1. TCP [R-3m, rhombohedral]: DD-RSH-CAM calculated energy gap 9.55 eV
2. MoZrSi [Pnma, orthorhombic]: r²SCAN crystal density 7.07 g/cm3, decomposition energy (negative if stable) -61 meV per atom, cohesive energy 6.09 eV per atom, DOS at the Fermi level 0.42 per eV per atom
3. Ga2Sc5Sb2 [Cmce, orthorhombic]: r²SCAN (remark: the magnetic order is undecided) site magnetic moment (max.) 0.17 μB, μ0M 0.05 T, magnitude of the spin polarisation P at the Fermi energy 53 %, energy change from FM to the most stable non-FM ordering 1 meV per magnetic atom
4. LaCoO3 [R-3c]: r²SCAN atomic volume 11.0 Å3/atom; vs experiment: LaCoO3 (Pm-3m): volume 11.15 Å³/atom (diffraction)
5. CrFeTeO6 [P4_2nm, tetragonal]: HSE phonon mean free path at which the normalized cumulative κL reaches 0.5 (BTE with HSE06, T = 300 K) 99.3 nm, 4-phonon scattering normalised by total scattering for heat-transporting modes at 300 K (phonon Boltzmann equation, HSE06 hybrid DFT) 2.6 %
6. Zn3Hf2 [I4/mmm, tetragonal]: r²SCAN, from the optical spectrum free-carrier plasma energy 4.77 eV
7. molybdenum(V) oxybromide [P2_1/c, monoclinic]: r²SCAN+U+rVV10 calculated Kane energy at the minimum direct band gap 0.00 eV, calculated blueshift of the optical absorption onset from the electronic band gap 0.44 eV
8. CdSm3N [Pm-3m, cubic]: HSE atomic volume 24.2 Å3/atom
9. wurtz-kesterite SnZnLi2S4: r²SCAN crystal density 3.16 g/cm3, decomposition energy (negative if stable) -18 meV per atom, cohesive energy 3.52 eV per atom; vs experiment: SnZnLi2S4 (phase not stated): density 3.173 g/cm³ (calculated from X-ray cell)
10. CuPdLaSi2 [I-4m2, tetragonal]: r²SCAN ΔHf -0.79 eV per atom
11. CrB-type scandium monosilicide, wavelength: 190, thickness: 10: r²SCAN, from the optical spectrum free-carrier plasma energy 4.00 eV
12. Sn2Hg3Rb2S8 [P2_1/c, monoclinic]: BSE on r²SCAN linear dichroism in S K-edge XAS 0.22 Mb, BSE core-exciton binding energy of the first S K-edge peak 1.0 eV